InB3N3As (R3m)
functional: r²SCAN+rVV10
calculated E$_{gap}$: 0.00 eV

monoclinic K$_{2}$LiScI$_{3}$Br$_{3}$ (Cm, No. 8)
functional: BEEF-vdW
calculated E$_{gap}$: 2.35 eV

rhombohedral indium gallium aluminum phosphide In$_{3}$GaAlP$_{5}$ (R3m, No. 160)
functional: PBE0+SOC
calculated E$_{gap}$: 2.18 eV

monoclinic Ta-Nb-W-Ru compound TaNbWRu$_{3}$ (Pm, No. 6)
functional: PBEsol
calculated E$_{gap}$: 0.00 eV

orthorhombic tungsten dichloride dioxide (WO$_{2}$Cl$_{2}$) (Cmcm, No. 63)
functional: LDA
calculated E$_{gap}$: 1.55 eV
experimental value: WO2Cl2 (Cc): band gap 2.8 eV (UV-vis diffuse reflectance)

MgCd2SeTe2 (Cm)
functional: DD-r²SCANH
calculated E$_{gap}$: 2.24 eV

Lu2N (R-3m)
functional: HSE06
calculated E$_{gap}$: 0.00 eV

Ag10PtAu (Fmmm), -1.5% biaxial strain in the (100) plane
functional: HSE06
calculated E$_{gap}$: 0.00 eV